Calculated properties

crystal; symmetry; system; theory; remark; maximum zone-center phonon frequency (no LO-TO splitting) [cm-1]; lab value
wurtzite beryllium monoxide; P63mc, No. 186; under biaxial strain of +1% in the (0001) plane; DFT-PBEsol; without LO-TO splitting; 859; unstrained BeO (bromellite, P63mc): highest zone-centre phonon = 1097 cm⁻¹ (Raman)
Sn2TiHfO8; I-42m, No. 121; -; MACE-MPA-0 (machine-learned potential); without LO-TO splitting; 728; -
normal spinel Mg2SnO4; Fd-3m; -; WC; without LO-TO splitting; 685; -
wurtzite zinc monosulfide; -; -; DFT-PBEsol; without LO-TO splitting; 336; ZnS (F-43m): highest zone-centre phonon = 278 cm⁻¹ (at 16 K, by Raman scattering)
GeSi2; P3m1; -1.6% biaxial strain in the (11-20) plane; GFN1-xTB (tight binding); without LO-TO splitting; 456; -
delafossite CuAlO2; R-3m; -0.8% biaxial strain in the (0001) plane; DFT-PBEsol; without LO-TO splitting; 758; unstrained CuAlO2 (delafossite, R-3m): highest zone-centre phonon = 767 cm⁻¹ (powder, Raman spectroscopy)
collapsed tetragonal calcium iron arsenide; -; -; PET-OMat-S (machine-learned potential); without LO-TO splitting; 309; -
AlGaCu2O4; P-3m1, No. 164; -; DFT-PBE; without LO-TO splitting; 746; -